First-principles data

As measured, NaO2Rh (R-3m) has a band gap of 1.8 eV (298 K, UV-vis diffuse reflectance).
Q: What does GLLB-SC give for O3-NaO2Rh?
A: The calculated electronic band gap is 2.66 eV.

Q: What does GGA-PBEsol give for AlInN4Sc2 in No. 65?
A: The minimum optical phonon frequency ω_min at the Γ point (imaginary modes negative) is 136.9 cm^-1, the directionally averaged lattice thermal conductivity κ_L at 300 K is 9.329 W/(m·K) and the direction-averaged lattice contribution to the thermal conductivity at 300 K with every element isotopically pure is 9.332 W/(m·K).

Task: estimate the PET-OMat-S (machine-learned potential) result for AgAuI2 in I4/mcm.
Answer: V/N 28.5 A^3/atom

Q: What does r²SCAN give for 3R-calcium digermanide in No. 166?
A: The V/N is 23.9 A^3/atom.